DFT results

Q: What does r2SCAN give for Mg5N2S2 (Ima2)?
A: The average volume per atom is 15.5 Å³ per atom.

Task: estimate the r2SCAN+U result for Mn(HPO3)(HPO4) (P1).
Answer: ρ 2.93 g/cm3 and energy relative to competing phases 249 meV/atom

Task: estimate the r2SCAN result for Li2TcO3 (C2/c).
Answer: E_f -2.00 eV atom⁻¹

Task: estimate the r2SCAN+rVV10 result for KGeCl3 (P212121).
Answer: E_f -1.52 eV atom⁻¹

Q: What does rev-vdW-DF2 give for rorisite (CaClF) (P4/nmm)?
A: The net magnetic moment μ is 0.00 μ_B/atom.

Q: What does r2SCAN give for Li3BN2 (C2/m)?
A: The optical dielectric constant calculated with r2SCAN is 3.62.

Q: What does r2SCAN give for Cs2HfF6 (P63mc)?
A: The E_f is -3.71 eV atom⁻¹.

Task: estimate the r2SCAN+U result for orthorhombic YFeO3 (Pnma).
Answer: average volume per atom 11.3 Å³ per atom
As measured, YFeO3 (Pnma) has a volume of 11.19 Å³/atom (diffraction).

Q: What does r2SCAN give for KCuMnF6 (Pccm)?
A: The maximum local magnetic moment is 3.22 μB, the J_s is 0.00 T and the magnetic energy difference ΔE = E_other − E_FM (lowest-energy other order) is -102 meV per magnetic atom.

Task: estimate the PBE result for CeScS2 (Fd-3m).
Answer: net magnetic moment μ 0.00 μ_B/atom

Task: estimate the r2SCAN result for Na2AgTl (Cmcm).
Answer: E_f -0.06 eV atom⁻¹

Task: estimate the an independent-particle absorption spectrum (r2SCAN, shifted to HSE06's gap) result for Cs3NaPd2H4 (Cmcm) (gap: HSE06, wavelength: 589, thickness: 500).
Answer: calculated offset of the absorption edge above E_g 0.19 eV, spread in the absorption edge across light polarizations 0.90 eV, abs. coeff. (589 nm) 12.84 per μm, maximum theoretical power conversion efficiency (PCE) of a solar absorber layer 500 nm thick 27.0 %, optical constant n at 589 nm 2.56 and birefringence value (Δn) at λ = 589 nm 0.886